DFT results

According to DFT (r2SCAN), TiCuAl (space group I4mm) (remark: without LO-TO splitting) has a highest optical phonon frequency at Γ of 310 cm^-1.
At the HSE06@PBE level, dolomite CaMgC2O6 (space group R-3) shows a calculated E_gap of 7.27 eV.
At the optB88-vdW level, zinc-blende BP (space group F-43m) (+1.12% shear, axes [110] and [001]) (remark: doubtful) shows an electron effective mass of 0.32 m_e. Measurements on unstrained BP (zincblende, F-43m) find an electron mass of 0.67 m_e (300 K).
According to DFT (PBEsol), W2TaN3 (space group P-62m) has an arithmetic mean of the Voigt and Reuss shear moduli of 201.6 GPa, a modulus of elasticity (Hill average) of 516.1 GPa, an elastic tensor component C11 of 686.6 GPa, an elastic tensor component C12 of 207.1 GPa, an elastic tensor component C13 of 237.2 GPa and an elastic tensor component C33 of 794.1 GPa.
At the SevenNet-l3i5 (machine-learned potential) level, Ti2RuAl (space group P4/mmm) (on the lattice of Ti2RuCu) shows an arithmetic mean of the Voigt and Reuss shear moduli of 31.63 GPa, a modulus of elasticity (Hill average) of 89.49 GPa, an elastic tensor component C11 of 229.1 GPa, an elastic tensor component C12 of 169.7 GPa, an elastic tensor component C13 of 157.4 GPa and an elastic tensor component C33 of 179.3 GPa.
According to DFT (PBEsol), AlB2-type ScB2 (remark: without LO-TO splitting) has a highest optical phonon frequency at Γ of 768 cm^-1.
At the rev-vdW-DF2 level, Mg2LiP2 (space group I4/mmm) shows an electronic density of states near the Fermi level (within about 0.2 eV) of 0.403 states/eV per atom.
According to PET-MAD-S 1.6 (machine-learned potential), Li2CN2 (space group I4/mmm) (+3% biaxial strain in the (001) plane) has a volume per atom of 12.1 Å3/atom. Experimentally, unstrained Li2CN2 (I4/mmm) has a volume of 11.78 Å³/atom (diffraction).
At the DFT (LDA) level, Li2CP2 (space group I4/mmm) shows a calculated E_gap of 0.81 eV.
According to vdW-DF-C09, hcp Cd has an electronic density of states near the Fermi level (within about 0.2 eV) of 0.268 states/eV per atom and a ⟨v_F⟩ of 12.36 10⁵ m/s.
According to r2SCAN+rVV10, VTi2CN2 (space group P3m1) has an E_form of -1.51 eV/atom.
According to DFT (PBEsol), Na4I3Cl (space group Pm-3m) has an electron effective mass of 0.29 m_e.